Calculated properties

Within SCAN, Ba(IO$_{3}$)$_{2}$·H$_{2}$O [C2/c, No. 15] is found to have a volume of 14.8 Å³ per atom. Experiment gives it a volume of 14.91 Å³/atom (diffraction). Within revTPSS, L12-ordered IrMn$_{3}$ is found to have a volume of 12.2 Å³ per atom.